crystal	space group	system	theory	remark	result	experiment
Cs2AuCl	Cmcm	(001) in-plane biaxial strain of +2.4%, no out-of-plane cell relaxation	PBEsol	-	theoretical minimum direct energy gap 0.369 eV	-
Zn5OSe4	I-4m2	-	PBEsol	-	direction-averaged hole mass mh (harmonic mean) 0.222 m_e; GH 28.98 GPa; polycrystalline Young's modulus (Hill) 77.00 GPa; C11 126.4 GPa; C12 44.93 GPa	-
LaAlGe	P-6m2	-	AM05+SOC	-	cell volume per atom 22.8 A^3/atom	LaAlGe (I41md): volume = 23.23 Å³/atom (diffraction)
Mg3TaNb2Pt6	Cmmm	-	HSE06	-	cell volume per atom 15.7 A^3/atom	-
CsRb2SbF6	R3	-	PET-MAD-S 1.6 (machine-learned potential)	-	E_f -2.82 eV atom⁻¹	-
Nb4B2SnP	P-6m2	-	SevenNet-l3i5 (machine-learned potential)	without LO-TO splitting	top zone-centre optical mode 569 1/cm	-
B4PAsSb2	R3m	-	HSE06	-	theoretical minimum direct energy gap 1.755 eV	-
Ga7P5Sb2	R3m	in the In7P5Sb2 lattice	HSE06	-	theoretical energy band gap 0.00 eV	-
Ni6AlAs	P4/mmm	-	PBEsol	-	bulk modulus B0 211 GPa	-
MgGa2GeN4	I-42m	-1% [001] uniaxial strain	r2SCAN	-	cell volume per atom 11.5 A^3/atom	-
TiS3	Cmcm	-	rVV10	-	frequency of the lowest Γ-point optical mode (negative values denote imaginary frequencies) 60.60 1/cm	-
HfZrTaCu	I4/mmm	-	PET-OMat-S (machine-learned potential)	doubtful: the cell and its end members may not have kept one structure	mixing energy relative to HfZr2Cu and HfTa2Cu in the P4/mmm structure 18.68 meV per atom	-
AgSn	Cmcm	-	HISS	-	density of electronic states g(E) within roughly 0.2 eV on either side of the Fermi level 0.310 states/eV per atom	-
BePbN2	I-42d	-	HSE06	-	theoretical minimum direct energy gap 1.188 eV	-
Ga7NAs6	R3m	-	HSE06	doubtful: it includes the strain energy of another functional's geometry	E_f -0.31 eV atom⁻¹	-
RaAsH	R3m	-	r2SCAN	doubtful	total (electronic + ionic) dielectric constant 13.5	-